How well do first-principles methods describe LaBN2 (P-1)?

Volume: calculated: DFT (PBEsol) 12.4 Å³/atom; MACE-MPA-0 (machine-learned potential) 12.98 Å³/atom; r2SCAN meta-GGA 12.76 Å³/atom; r²SCAN+rVV10 12.61 Å³/atom; HSE06 hybrid DFT 12.64 Å³/atom | experiment: 12.64 Å³/atom (diffraction)